Calculated properties

HSE06@PBE run on rhombohedral Al1 Bi1 O3 [R3m], (0001) plane strained biaxially by -2% finished: calculated band gap Eg = 4.0 eV
PBE run on In3P2As [C222] finished: energy difference ΔE with respect to the I-4m2 ordered configuration = -0.216 meV atom⁻¹
SevenNet-0 (machine-learned potential) run on monoclinic In1 N2 Y1 [C2/m] finished: lowest Γ-point phonon frequency excluding acoustic modes (imaginary reported as negative) = 87.77 cm^-1
PBEsol run on 2H-Si0.5Ge0.5 finished: density = 3.946 g cm⁻³, ⟨dNN⟩ = 2.393 Å, a = 3.899 Å, cell length c = 6.438 Å, shortest interatomic distance involving Si = 2.393 Å
PBE run on trigonal Be1 Cd3 S2 Se2 [P3m1] finished: orientationally averaged effective hole mass (harmonic average) = 0.362 m0
SevenNet-0 (machine-learned potential) run on willemite-II Si3N4 [I-43d], (111) plane strained biaxially by -1% finished: cell volume per atom = 10 A^3/atom; vs measured: unstrained Si3N4 (P63/m): volume 10.39 Å³/atom (200 K, diffraction)
GW (G0W0 from PBE) run on Ga2AlAs2Sb [Cm], -2.25% uniaxial strain along [001] finished: calculated min. direct gap = 1.136 eV
LDA (VWN) run on Ni4N [Pm-3m] finished: density of electronic states g(E) within roughly 0.2 eV on either side of the Fermi level = 1.581 states/eV per atom, DOS spin polarization near EF = -39.08 %, maximum atom-resolved spin moment = 0.586 μB
PET-OMat-S (machine-learned potential) run on orthorhombic B2 Co1 Mn1 [Pmn21], [100] axis strained uniaxially by -1% finished: cell volume per atom = 8 A^3/atom
MACE-MPA-0 (machine-learned potential) run on AlIn2GaN2As2 [P2], +0.8% uniaxial strain along [010] finished: E(ε) − E(0) = 0.215 meV atom⁻¹, tension-positive uniaxial stress = 0.458 GPa
PBEsol run on delta-WN [P-6m2], -0.5% uniaxial strain along [1-100] finished: strain averaged over the two transverse directions = 0.126 %
MACE-MPA-0 (machine-learned potential) run on monoclinic B4 Co1 Cr1 Ni2 [Pm], (001) plane strained biaxially by +0.75% finished: cell volume per atom = 8 A^3/atom
PBEsol run on trigonal ordered Ge0.25Si0.75O2 [P3], (0001) plane strained biaxially by -2.4% finished: E(ε) − E(0) = 4.436 meV atom⁻¹, mean in-plane normal stress in the tension-positive convention = -1.575 GPa
LDA run on CoCuIn [P3m1], -0.5% biaxial strain in the (0001) plane finished: a = 4.173 Å, cell length c = 5.223 Å, density = 10.01 g cm⁻³, ⟨dNN⟩ = 2.534 Å, shortest Co nearest-neighbour distance = 2.534 Å, longest Co bond length in the first coordination shell = 3.011 Å
MACE-MPA-0 (machine-learned potential) run on zinc-blende GaAs [F-43m], [110] axis strained uniaxially by +4.5% (remark: without LO-TO splitting) finished: top zone-centre optical mode = 244 cm^-1; vs measured: unstrained GaAs (F-43m): highest zone-centre phonon 269.1 cm⁻¹ (polycrystal, 295 K, micro-Raman)
SevenNet-l3i5 (machine-learned potential) run on tetragonal Bi1 Nb1 O4 [I-4m2] finished: lowest Γ-point phonon frequency excluding acoustic modes (imaginary reported as negative) = -174.3 cm^-1